First-principles data

Crystal; Space group; System; Method; Remark; Result; measured
Ta2NbMoB4; Amm2; He_i^0, 24-atom cell; HSE06; -; electronic density of states near the Fermi level (within about 0.4 eV) 0.282 states/eV per atom; -
Gd6AsO8; Cm; far pair; PBEsol; -; "calculated max. energy gap near EF 1.414 eV; calculated E_LUMO − E_HOMO 1.414 eV"; -
Co5Cu2(11-20) slab; R-3m; 6.2 Å film; r2SCAN+rVV10; -; "electronic density of states near the Fermi level (within about 0.2 eV) 0.673 states/eV per atom; spin polarization P close to the Fermi level -58.36 %; max. atomic spin moment ms 2.106 μB"; -
Ba2AgB2O6; C2/m; Si substituting for B, 1 in 6; MACE-MPA-0 (machine-learned potential); -; ΔE_sub -0.25 eV; -
PdNi2Sn4; C2/m; -; r2SCAN+rVV10; -; V/N 18.5 Å3/atom; -
hafnium silicate; I41/amd; vanadium-on-silicon substitution, 1 in 8; r²SCAN; -; "a-axis length 6.603 angstrom; unit-cell parameter c 6.010 angstrom; average bond length at the dopant site (4 nearest neighbors) 1.756 angstrom; change in cell volume per atom 1.288 %"; -
ordered GaAs0.5Sb0.5(110) slab; I-42d; 4.2 Å film; TASK; -; calculated Eg (direct) 2.247 eV; bulk GaAs0.5Sb0.5 (alloy, F-43m): band gap 0.81 eV
ordered GaP0.5Sb0.5; I-42d; -; HSE06; -; V/N 24.2 Å3/atom; -
Na2Li2PbSb2(10-11) slab; R-3m; 8.4 Å film; PBEsol+D3(BJ); doubtful: it includes the strain energy of another functional's geometry; specific surface energy 0.75 J/m2; -
trigonal silver fulminate (AgNCO); R-3; P substituting for C, 1 in 6; PBEsol; doubtful; calculated max. energy gap near EF 0.745 eV; -
BaCa3Pd; Pm-3m; Ca_Ba^0, 35-atom cell, from the pure elements; r²SCAN; -; E_f 0.00 eV; -
YTaGe; I4/mmm; Hf_Ta, 1 in 10; r2SCAN-L; -; electronic density of states near the Fermi level (within about 0.4 eV) 0.873 states/eV per atom; -
PtPd2Ni4(11-20) slab; R3m; 6.6 Å film; PBEsol; -; work function Φ 4.76 eV; -
Nb2WMo6(110) slab; C2/m; 8.4 Å film; PBEsol; -; electronic density of states near the Fermi level (within about 0.2 eV) 0.904 states/eV per atom; -
MgTiAu4(101) slab; P4/mmm; 12.7 Å film; HSE06; doubtful: it includes the strain energy of another functional's geometry; specific surface energy 1.52 J/m2; -
InAl5P2As4; P3m1; neutral In vacancy, 48-atom cell, from the pure elements; vdW-DF2; doubtful: it includes the strain energy of another functional's geometry; E_f 0.74 eV; -
SC16 GaAs; Pa-3; Sn substituting for Ga, 1 in 32; PBEsol; -; calculated E_LUMO − E_HOMO 0.000 eV; -
Y3C; Immm; -; PET-OMAD-S (machine-learned potential); -; "VRH shear modulus G 32.37 GPa; E_VRH 80.35 GPa; Poisson's ratio (Hill) 0.241; polycrystalline P-wave velocity 4.497 km s⁻¹; polycrystalline shear wave velocity 2.626 km s⁻¹; elastic Debye temperature θD 297.9 K"; -
Zr2VS4Te2; Cm; neutral Li interstitial, 27-atom cell, from the pure elements; r²SCAN; doubtful: it includes the strain energy of another functional's geometry; E_f -2.45 eV; -
WPt5Cu4; P4/mmm; -; PBEsol; -; ΔHf -0.18 eV per atom; -
ordered K0.5Rb0.5AgO2; Amm2; -; r²SCAN; -; ΔHf -0.80 eV per atom; -
Sc4BiTe3; Pmm2; -; PBEsol; -; V/N 25.2 Å3/atom; -
K2Mn3S4; P2/c; -; PBEsol+DMFT; not the ground state; "largest lasting magnetic moment of any d shell in the paramagnetic regime 4.741 μB; maximum short-time (τ = 0) d-shell moment 4.768 μB"; -
Sr4SbTe3; Pm-3m; V_Te^0, 32-atom cell, from the pure elements; PET-OMAD-S (machine-learned potential); -; E_f 1.47 eV; -
Ti5Ru4Ga; P4/mmm; -; r²SCAN; -; electronic density of states near the Fermi level (within about 0.4 eV) 0.539 states/eV per atom; -
InAl2P2As(10-10) slab; P63mc; 10.4 Å film; PBEsol; -; E_vac − E_VBM 4.91 eV; -
ScZrGa4; F-43m; Ti_Zr, 1 in 4; SevenNet-0 (machine-learned potential); -; ΔE_sub 0.57 eV; -
Ba4CuPt7; Cmm2; close pair; HSE06; doubtful: it includes the strain energy of another functional's geometry; energy change ΔE on forming the pair from isolated defects 0.133 eV; -
Ni6Cu3Sn2Sb; P-3m1; -; HSE12s; -; electronic density of states near the Fermi level (within about 0.4 eV) 0.339 states/eV per atom; -
Ag2CdGeTeS3; P1; -; PET-OMat-S (machine-learned potential); -; "VRH shear modulus G 14.78 GPa; E_VRH 39.91 GPa; highest zone-center phonon frequency of the computed cell 330.1 cm⁻¹; ΔH_mix relative to Ag2CdGeTe4 (I-4) and Ag2CdGeS4 (I-4) 18.79 meV per atom; Poisson's ratio (Hill) 0.350; polycrystalline P-wave velocity 3.570 km s⁻¹"; -
Sn2TiO4; P42/mbc; -; LDA+U; -; "calculated max. energy gap near EF 1.311 eV; calculated E_LUMO − E_HOMO 1.311 eV"; band gap 1.5 eV (powder, surface photovoltage spectroscopy)
La2PdCu3Sn4; C222; Ge_Sn (site 2 of 3), 1 in 12; HISS; -; electronic density of states near the Fermi level (within about 0.4 eV) 0.338 states/eV per atom; -